Simulation summary

Calculations on the (0001) surface of La10Sb3Te3 (P-62m) with r2SCAN+rVV10 yield a surface energy per unit area of 0.91 J/m2.
Calculations on WIn16Ga15Sb32 (I-4m2) with r2SCAN+rVV10 yield a formation energy per atom of -0.13 eV/atom.
With RPBE, we obtain for the CaCu5-type Cu5La (10-10) surface (#191) a ΔE_H (RPBE) of -0.575 eV.
With DFT-r2SCAN, we obtain for O6Sn2Ti (#136) a self-trapped hole (STH) level above E_v of 1.41 eV and an E_ST (hole) of 0.314 eV.
Calculations on the perovskite holmium scandate (101) surface with r2SCAN+rVV10 (remark: about 0.4 eV less on a face of like energy; 4f levels left out) yield a semilocal ionization energy of 5.92 eV and an electron affinity (semilocal DFT) of 0.79 eV.
With DFT-HSE06, we obtain for MgGeO3 (Pbca) a calculated E_g of 5.03 eV. Measurements on it find an optical gap of 5.68 eV (polycrystal, 295 K, diffuse reflectance).
With r2SCAN+rVV10, we obtain for ordered In0.75Ga0.25P (#215) an elongation of the equilibrium crystal habit of 1, a Wulff shape flatness of 1, an area-weighted mean surface energy from the Wulff construction of 0.87 J/m2, a nanoparticle formation energy (size 5 nm) of -0.198 eV/atom and a sphericity Ψ of the equilibrium particle shape of 0.911.
Calculations on the Ni2PPd (010) surface (#63) (NSP calculation) with DFT-r2SCAN yield a surface energy per unit area of 1.69 J/m2.
Calculations on Dy4S4Te3 (#12) with r2SCAN+rVV10 (remark: 4f levels left out) yield a calculated E_g of 1.65 eV.
With DFT-r2SCAN, we obtain for ZrRh3Ge2 (P63/mmc) an average volume per atom of 15.3 Å³ per atom.
Calculations on ScHf2N3 (P-3m1) with DFT-PBEsol yield a formation energy per atom of -2.00 eV/atom.
With DFT-r2SCAN, we obtain for Rb2Mg2S3 (C2/m) a modulus of rigidity (G) of 15 GPa and an elastic modulus of 38 GPa.
Calculations on Mo5Ge3 (I4/mcm) with DFT-r2SCAN yield a signed spin polarisation of the current (majority +, minority −) of 0.00 %, a lowest plasma frequency ω_p along any direction of 2.98 eV, a largest principal plasma frequency of 3.34 eV, a ρλ of 17.3 10⁻¹⁶ Ω m², a resistivity times electron mean free path along the axis where the product is smallest of 14.7 10⁻¹⁶ Ω m² and a worst-axis ρλ product of 18.9 10⁻¹⁶ Ω m².
With r2SCAN+rVV10, we obtain for InRhSb (#39) a total magnetic moment per atom of 0.00 μB per atom.
With r2SCAN+U, we obtain for Er2LiO16Tl2W4 (#1) an average volume per atom of 13.0 Å³ per atom.
With DFT-r2SCAN, we obtain for a neutral N monovacancy in EuInN (#63) (N-rich limit) a defect formation enthalpy ΔH_f of 1.81 eV.